We ran r²SCAN on NbIrCo2 (P4/mmm) (+1.6% equibiaxial strain in (110), other strain components zero) (remark: without LO-TO splitting) and found that its top optical phonon is 222 cm-1. We ran r²SCAN on W (Pm-3n) (-0.75% biaxial strain in the (001) plane) (remark: without LO-TO splitting) and found that its top optical phonon is 258 cm-1. When Rb2NaTlI4 (P2/m) is calculated with GGA-PBEsol (remark: without LO-TO splitting), the top optical phonon is 112 cm-1. When ordered Sn0.5Ge0.5S (Cm) is calculated with GGA-PBEsol (remark: without LO-TO splitting), the top optical phonon is 236 cm-1. We ran GGA-PBEsol on AuSn2 (R-3m) (+0.75% [11-20]/[0001] shear strain) (remark: without LO-TO splitting) and found that its top optical phonon is 110 cm-1. We ran GGA-PBEsol on Li5NbO5 (C2/m) (remark: without LO-TO splitting) and found that its top optical phonon is 721 cm-1. When RbLi2As (R-3m) is calculated with vdW-DF2 (remark: without LO-TO splitting), the top optical phonon is 400 cm-1. We ran r²SCAN on RbHgAuS2 (Cmme) (remark: without LO-TO splitting) and found that its top optical phonon is 333 cm-1. When SrNiSeO6 (P312) (at a pressure of 2 GPa) is calculated with LDA (remark: without LO-TO splitting), the top optical phonon is 727 cm-1. We ran GGA-PBEsol on L21 TiNi2Ga (remark: without LO-TO splitting) and found that its top optical phonon is 255 cm-1. We ran HSE on Ba4Cd4SiGe3 (I4mm) (remark: without LO-TO splitting) and found that its top optical phonon is 207 cm-1. When GePTe3 (R-3) (biaxially strained by -1.5% in the (0001) plane) is calculated with vdW-DF3-opt2 (remark: without LO-TO splitting), the top optical phonon is 286 cm-1. We ran r²SCAN on FeRhCu4 (Amm2) (remark: without LO-TO splitting) and found that its top optical phonon is 258 cm-1. We ran r²SCAN on FrBe2BO3F2 (R32) (remark: without LO-TO splitting) and found that its top optical phonon is 1295 cm-1. We ran r²SCAN on Mg4SnGeO8 (F-43m) (remark: without LO-TO splitting) and found that its top optical phonon is 776 cm-1. When Hg3PClI2 (Pm) is calculated with r²SCAN (remark: without LO-TO splitting), the top optical phonon is 333 cm-1. When Cu2HgBr2I2 (P1) is calculated with HSE03+SOC (remark: without LO-TO splitting), the top optical phonon is 146 cm-1. When La2AlInO6 (R-3) is calculated with HSE (remark: without LO-TO splitting), the top optical phonon is 709 cm-1. We ran CHGNet 0.3.0 (machine-learned potential) on Ba6InGaO10 (I-42m) (biaxially strained by +1.5% in the (001) plane) (remark: without LO-TO splitting) and found that its top optical phonon is 540 cm-1. When ZrAu5Sb (P4/mmm) is calculated with GGA-PBEsol (remark: without LO-TO splitting), the top optical phonon is 178 cm-1. When BiHAt2 (P63/mmc) is calculated with r2SCAN+D3(BJ) (remark: without LO-TO splitting), the top optical phonon is 776 cm-1. When Sc2InN3 (Immm) is calculated with PET-OMat-S (machine-learned potential) (remark: without LO-TO splitting), the top optical phonon is 533 cm-1. When IrPdCuAl (F-43m) (ε_[110] = -1%, uniaxial) is calculated with r²SCAN (remark: without LO-TO splitting), the top optical phonon is 304 cm-1. When ZrNb2Si2C5 (P3m1) is calculated with r²SCAN (remark: without LO-TO splitting), the top optical phonon is 779 cm-1. When unstrained ZnSe (zincblende, F-43m) is measured, the highest zone-centre phonon is 207 cm⁻¹ (Raman scattering). When ZnSe (R3m) (biaxially strained by -2% in the (0001) plane) is calculated with GGA-PBEsol (remark: without LO-TO splitting), the top optical phonon is 242 cm-1. When CsSrI3 (Cmcm) is calculated with PET-OMat-S (machine-learned potential) (remark: without LO-TO splitting), the top optical phonon is 122 cm-1. When InGaPAs (P2221) is calculated with r²SCAN (remark: without LO-TO splitting), the top optical phonon is 327 cm-1. When Zr3TaN (Pm-3m) is calculated with HSE (remark: without LO-TO splitting), the top optical phonon is 516 cm-1. When Cu2HgSiSeTe3 (Cm) (-3.6% uniaxial strain along [100]) is calculated with PET-OMAD-S (machine-learned potential) (remark: without LO-TO splitting), the top optical phonon is 370 cm-1. We ran PBEsol+U on Zr3VO (Pm-3m) (remark: without LO-TO splitting) and found that its top optical phonon is 539 cm-1. We ran GGA-PBEsol on SnGe8Pb3 (Pmm2) (remark: without LO-TO splitting) and found that its top optical phonon is 246 cm-1. When LiNbO3-type ZnSnO3 (R3c) (ε_[1-100] = +4.5%, uniaxial) is calculated with GGA-PBEsol (remark: without LO-TO splitting), the top optical phonon is 656 cm-1.